Calculated properties

We ran PBEsol on Pt3PdSi4 in Pmc2_1 (-1% uniaxial strain along [100]) and found that its density of states within about 0.4 eV of the Fermi level is 0.253 states/eV per atom, its energy relative to the unstrained cell is 0.649 meV/atom and its uniaxial stress, positive in tension is -1.489 GPa.
When B2Te5 in I4/m is calculated with PBEsol, the theoretical band gap is 0.6 eV.
When SnMgGe2N4 in Cm is calculated with r2SCAN, the volume is 13 Å³ per atom.
When Pt5Ni3Ge2Si6 in Pm is calculated with PET-OMat-S (machine-learned potential), the volume is 15 Å³ per atom.
We ran PBE on InGaO3 in Cm and found that its volume is 13 Å³ per atom. When InGaO3 (P63/mmc) is measured, the volume is 11.42 Å³/atom (diffraction).
We ran PBEsol+U on orthorhombic perovskite lanthanum chromite (spins alternating (110) planes) and found that its magnetic moment is 0.0 μB per atom.
When TiSiO4 in P-6m2 (+1% uniaxial strain along [11-20]) is calculated with PBE, the lattice constant c is 9.117 Å, the density is 1.849 g/cm³, the mean distance to the nearest neighbour is 1.674 Å, the shortest distance from O to its first shell of neighbours is 1.619 Å, the longest distance from O to its first shell of neighbours is 1.815 Å and the mean transverse strain is -0.390 %.
When GeBiSb3Te7 in P3m1 (+1.5% biaxial strain in the (0001) plane, other dimensions held) is calculated with rev-vdW-DF2, the energy relative to the unstrained cell is 4.083 meV/atom and the mean in-plane stress, positive in tension is 1.338 GPa.
We ran PBE+D3(BJ) on CoNiO4 in R-3m (-4.5% uniaxial strain along [11-20], other dimensions held) and found that its density of states within about 0.2 eV of the Fermi level is 0.380 states/eV per atom, its spin polarisation near the Fermi level is -78.06 %, its largest spin moment on one atom is 0.749 μB, its energy relative to the unstrained cell is 21.27 meV/atom and its uniaxial stress, positive in tension is -14.69 GPa.
We ran GFN1-xTB (tight binding) on InAl5As6 in Pmm2 and found that its lowest optical phonon at the zone centre (negative if imaginary) is -26.19 cm⁻¹.
We ran SevenNet-l3i5 (machine-learned potential) on YScAlN3 in P2_1 and found that its formation energy is -1.5 eV per atom.
When Mg8S3Se3Te2 in P3m1 is calculated with LDA (remark: without LO-TO splitting), the highest zone-center phonon is 394 cm⁻¹.